{"formula": "W2ReO9", "sg": "P-3m1", "xc": "PET-OMAD-S (machine-learned potential)", "isotropic shear modulus μ (Hill approximation) [GPa]": 124.3, "Hill-averaged Young's modulus [GPa]": 317.5, "second-order elastic constant C11 [GPa]": 398.0, "second-order elastic constant C12 [GPa]": 120.2, "second-order elastic constant C13 [GPa]": 193.7, "second-order elastic constant C33 [GPa]": 325.9}
{"formula": "BiAsSeTe2", "case": "2D slab, cell parameters taken from BiInSeTe2", "xc": "revPBE", "calculated VBM–CBM gap [eV]": 0.47}
{"formula": "ScCuCr2S4", "sg": "P4/mmm", "xc": "DFT (PBE)", "maximum spin magnetic moment on a single atom [μ_B]": 0.947}
{"formula": "WAsBr", "case": "2D slab, isotropic in-plane strain of +0.5%", "xc": "BLYP", "remark": "without LO-TO splitting", "highest phonon wavenumber at q = 0 (without LO–TO splitting) [cm-1]": 245}
{"formula": "LaLuAl2O6", "sg": "P-3m1", "xc": "DFT (PBE)", "directional harmonic mean hole mass ⟨1/m_h*⟩⁻¹ [m_e]": 1.914}
{"formula": "coesite (SiO2)", "case": "(001)-plane biaxial strain: -1.5%", "xc": "non-SCC DFTB (tight binding)", "elastic strain energy [meV/atom]": 2.809, "⟨σ_∥⟩ (tension positive) [GPa]": -2.699}
{"formula": "InGaAs2", "sg": "Cm", "case": "+1.6% [010] uniaxial strain", "xc": "PET-OMat-S (machine-learned potential)", "cell volume per atom [A^3/atom]": 26.8}
{"formula": "Cd4SSe2Te", "sg": "Pmm2", "case": "-1% [010] uniaxial strain", "xc": "optB88-vdW", "elastic strain energy [meV/atom]": 0.357, "applied uniaxial stress (σ > 0 for tension) [GPa]": -0.386}
{"formula": "SiGe", "sg": "Pmma", "case": "(010)-plane biaxial strain: +2%", "xc": "MACE-MPA-0 (machine-learned potential)", "remark": "without LO-TO splitting", "highest phonon wavenumber at q = 0 (without LO–TO splitting) [cm-1]": 386, "experiment": "Si0.5Ge0.5 (diamond-type random alloy, Fd-3m): highest zone-centre phonon 490 cm⁻¹ (film, 300 K, Raman scattering)"}
{"formula": "V2W3", "sg": "C2/m", "case": "+2.4% [001] uniaxial strain", "xc": "DFT (PBEsol)", "cell volume per atom [A^3/atom]": 14.7}
{"formula": "Co3Ag2Cu", "sg": "P3m1", "xc": "EAM (force field)", "wavenumber of the lowest-lying optical phonon at the Brillouin zone centre (negative if imaginary) [cm-1]": 23.16}
{"formula": "B2 NiGa", "case": "(110)-plane biaxial strain: -3%", "xc": "DFT (PBE)", "calculated VBM–CBM gap [eV]": 0.00}
{"formula": "ZnSn3O4", "sg": "I4mm", "case": "+2% uniaxial strain along [001]", "xc": "PBE+D3(BJ)", "ε(0)": 15.9}
{"formula": "TiMo", "sg": "Cmmm", "xc": "r2SCAN meta-GGA", "cell volume per atom [A^3/atom]": 15.8}
{"formula": "calcite-type GaBO3", "case": "(10-10)-plane biaxial strain: +3%", "xc": "DFT (PBEsol)", "elastic strain energy [meV/atom]": 16.47, "⟨σ_∥⟩ (tension positive) [GPa]": 9.614}
{"formula": "InGaS2", "case": "2D slab, +1.5% in-plane uniaxial strain perpendicular to the shortest lattice vector", "xc": "PBE0@PBE", "remark": "doubtful", "EA [eV]": 3.60}
{"formula": "Ag2Mg2CO", "sg": "R3m", "xc": "SevenNet-0 (machine-learned potential)", "formation energy [eV/atom]": -0.23}
{"formula": "Ba2HfO4", "sg": "I4/mmm", "xc": "GW (G0W0 from PBEsol)", "calculated direct gap E_g,dir [eV]": 4.985}
{"formula": "TiNbN2", "sg": "I4_1/amd", "xc": "DFT (PBE)", "cell volume per atom [A^3/atom]": 10.2}
{"formula": "LiMnF3", "sg": "R-3", "xc": "HSE06 hybrid DFT", "remark": "not the ground state", "maximum spin magnetic moment on a single atom [μ_B]": 4.630}
{"formula": "NaBiZr2O6", "sg": "R3", "case": "-2% biaxial strain in the (10-10) plane", "xc": "HSE06@PBE", "calculated VBM–CBM gap [eV]": 4.28}
{"formula": "CuPt-ordered Ga2PAs", "case": "(11-20)-plane biaxial strain: -0.75%", "xc": "DFT (PBEsol)", "remark": "without LO-TO splitting", "highest phonon wavenumber at q = 0 (without LO–TO splitting) [cm-1]": 357}
{"formula": "PtAl2", "sg": "Fm-3m", "case": "cell parameters taken from PtIn2", "xc": "PET-OMat-S (machine-learned potential)", "isotropic shear modulus μ (Hill approximation) [GPa]": 28.06, "Hill-averaged Young's modulus [GPa]": 62.52, "second-order elastic constant C11 [GPa]": 57.85, "second-order elastic constant C12 [GPa]": 11.57, "second-order elastic constant C44 [GPa]": 31.92, "Poisson's ratio ν_H in the Hill approximation": 0.114}
{"formula": "Nb2AlC MAX phase", "sg": "P6_3/mmc", "xc": "DFT (PBE)", "lattice parameter a [Å]": 3.116, "length of lattice vector c [Å]": 13.93, "D_calc [g cm⁻³]": 6.371, "average nearest-neighbor distance ⟨d_NN⟩ [Å]": 2.358, "shortest Al nearest-neighbour distance [Å]": 2.876, "longest Al bond length in the first coordination shell [Å]": 3.116, "experiment": "a = 3.107, c = 13.888 Å (polycrystal, aluminium-poor samples), density 6.5 g/cm³"}
{"formula": "naquite (FeSi)", "xc": "optB88-vdW", "cell volume per atom [A^3/atom]": 11.2}
{"formula": "ScAlO3", "sg": "R32", "xc": "r2SCAN meta-GGA", "remark": "doubtful: it includes the strain energy of another functional's geometry", "formation energy [eV/atom]": -3.53}
{"formula": "Bi3SbSeTe5", "sg": "Pm", "case": "-0.8% uniaxial strain along [100]", "xc": "PBE+D3(BJ)", "longest Te bond length in the first coordination shell [Å]": 3.293, "average transverse strain [%]": 0.270}
{"formula": "NiAs2O6", "sg": "P-31m", "xc": "PET-OMat-S (machine-learned potential)", "compression modulus [GPa]": 144}
{"formula": "LaBi2", "sg": "Cmmm", "xc": "MS2", "remark": "doubtful: it includes the strain energy of another functional's geometry", "formation energy [eV/atom]": -0.81}
{"formula": "PtCo3Si4", "sg": "R3", "xc": "MACE-MPA-0 (machine-learned potential)", "remark": "without LO-TO splitting", "highest phonon wavenumber at q = 0 (without LO–TO splitting) [cm-1]": 377}
{"formula": "SnSiC2", "sg": "P-6m2", "xc": "rev-vdW-DF2", "cell volume per atom [A^3/atom]": 17.0}
{"formula": "NaAg3I4", "sg": "P-43m", "xc": "DFT (PBEsol)", "formation energy [eV/atom]": -0.59}